With r²SCAN+DMFT at 600 K with a fixed double counting, paramagnetic, we obtain for Mg₂V₃Mo₆N₁₂ (P3̄1m) (double counting: fixed, bands: r2scan, kelvin: 600) a paramagnet's gap by DMFT of 0.0 eV.
Calculations on Fe6NiIr3 (R3m) with DFT (r2SCAN) yield a magnetic moment of 2.22 μB/atom.
With DFT (r2SCAN), we obtain for BiRuO₄ (Pna2₁) a density of 8.18 g/cm³, an energy above competing phases of 7 meV/atom and a cohesive energy of 4.52 eV/atom.
Calculations on CoTa₂O₇ (Pnma) with r²SCAN+U+rVV10 yield a volume of 12.2 Å³/atom.
With r²SCAN+rVV10, we obtain for the (001) surface of K4Na2Hg3PbSn2 (Cmcm) a surface energy of 0.18 J/m2.
Calculations on Cu₂Te (Fm3̄m) with DFT (r2SCAN) yield a formation energy of 0.09 eV/atom. Measurements on Cu2Te (phase not stated) find a formation enthalpy of -10 kcal/mol (298 K).
Calculations on K₂Ba₃Pd₄O₈ (Pm) with G0W0@r²SCAN, before the exciton yield a computed band gap by G0W0, before the exciton of 3.45 eV.
Calculations on Pt₂IrO₆ (Pnnm) with DFT (r2SCAN) yield a formation energy of -0.72 eV/atom.
With DFT (r2SCAN), we obtain for cubic spinel Zn₂GeO₄ (nonmagnetic calculation) a volume of 10.3 Å³/atom. In the lab, Zn2GeO4 (R-3) shows a volume of 13.41 Å³/atom (diffraction).
Calculations on FeCoAl₂ (P2/m) with DFT (r2SCAN) yield a shear modulus of 96 GPa and a Young's modulus of 238 GPa.
With DFT (r2SCAN), we obtain for BeThN₂ (I4̄2d) a volume of 12.0 Å³/atom.
With DFT (r2SCAN), we obtain for LaY₂GaO₆ (Cm) a magnetic moment of 0.00 μB/atom.
Calculations on BC₆N (Cc) (nonmagnetic calculation) with DFT (r2SCAN) yield a density of 2.17 g/cm³ and a cohesive energy of 7.38 eV/atom.
With DFT (r2SCAN), we obtain for Ba4CoS5 (Pmc21) a magnetic moment of 0.00 μB/atom.
With HSE06 fit to orders, Monte Carlo, we obtain for FeVO₄ (Cc) (transition: Néel) a Néel temperature by the fit to orders in HSE06 of 196 K. In experiments on FeVO4 (P-1), the Néel temperature is 22 K (Mössbauer).
Calculations on MnFeAl2 (Fm-3m) (no spin) with DFT (r2SCAN) yield a formation energy of 0.07 eV/atom.
With DFT (r2SCAN), we obtain for ScTa6Ge (Pmma) a magnetic moment of 0.00 μB/atom.
With DFT (r2SCAN), we obtain for Co₃C₂ (P3̄m1) a formation energy of 0.04 eV/atom.
With DFT (r2SCAN), we obtain for the (041) surface of Be4Ga2Ge3SiN10 (C2) (remark: may be polar) a surface energy of 3.30 J/m2.
With r²SCAN+U, we obtain for SrLaFeWO₆ (P2₁/m) a largest atomic moment of 3.40 μB, a magnetisation of 0.00 T and a lead of parallel spins over the best other order of -48 meV per magnetic atom.
Calculations on MnFeAl (P63/mmc) with DFT (r2SCAN) yield a magnetic moment of 1.98 μB/atom.
With r²SCAN+rVV10, we obtain for ZrSi2S6 (P21/c) a magnetic moment of 0.00 μB/atom.
Calculations on Ra2CaMoO6 (Fm-3m) with DFT (r2SCAN) yield a shear modulus of 68 GPa and a Young's modulus of 172 GPa.
Calculations on TiMo2Fe2Ru4Zn2Sb (I4/mmm) with DFT (r2SCAN) yield a shear modulus of 102 GPa and a Young's modulus of 263 GPa.